First-principles data

As measured, unstrained Y2C (R-3m) has a volume of 22.71 Å³/atom (diffraction). Within r²SCAN, Y₂C electride (under biaxial strain of -0.8% in the (0001) plane) is found to have a volume of 22.9 Å³/atom.
SrCdSi (P63/mmc) was studied in r²SCAN, where its density of states within about 0.2 eV of the Fermi level equals 0.176 states/eV per atom.
Pt5AgSi (P4/mmm) was studied in HISS, where its volume equals 15.4 Å³/atom.
Within HSE06, CuBiO₄ (Cmmm) (under biaxial strain of +1% in the (001) plane) (remark: without LO-TO splitting) is found to have a highest zone-center phonon frequency of 694 cm-1.
ordered Hg₀.₂Zn₀.₈S (I4̄m2) was studied in PET-MAD-S 1.6+D3(BJ) (machine-learned potential), where its volume equals 20.4 Å³/atom.
LiHSe (Cc) (+0.8% uniaxial strain along [001]) was studied in PBEsol (remark: without LO-TO splitting), where its highest zone-center phonon frequency equals 2224 cm-1.
Bi₄S₄ICl₃ (P3m1) was studied in r2SCAN+D3(BJ), where its volume equals 29.8 Å³/atom.
Ca3Mg (P63/mmc) was studied in PBEsol, where its density equals 1.712 g/cm³, its mean distance to the nearest neighbour equals 3.611 Å, its lattice constant a equals 7.358 Å, its lattice constant c equals 5.979 Å, its mean distance from Mg to its 12 nearest neighbours equals 3.660 Å and its mean distance from Ca to its 12 nearest neighbours equals 3.677 Å.
BiMg₄AsN₆ (Cm) was studied in r²SCAN, where its lowest optical phonon at the zone centre (negative if imaginary) equals 135.0 cm⁻¹, its mean electronic relative permittivity equals 5.434 and its long-wavelength refractive index (mean over directions) equals 2.331.
Within PET-OMat-S (machine-learned potential), Mg₆CaSr₂Sb₆ (P3̄1m) is found to have a transverse speed of sound in a polycrystal of 2.484 km/s and an elastic Debye temperature of 263.1 K.
BiMgLi (P6₃mc) was studied in PBEsol, where its elastic constant C44 equals 11.90 GPa, its Poisson's ratio (Hill average) equals 0.323, its longitudinal speed of sound in a polycrystal equals 2.931 km/s, its transverse speed of sound in a polycrystal equals 1.500 km/s and its elastic Debye temperature equals 170.8 K.
HfTeS₄ (C2/m) was studied in PET-OMAD-S+D3(BJ) (machine-learned potential) (remark: without LO-TO splitting), where its highest zone-center phonon frequency equals 324 cm-1.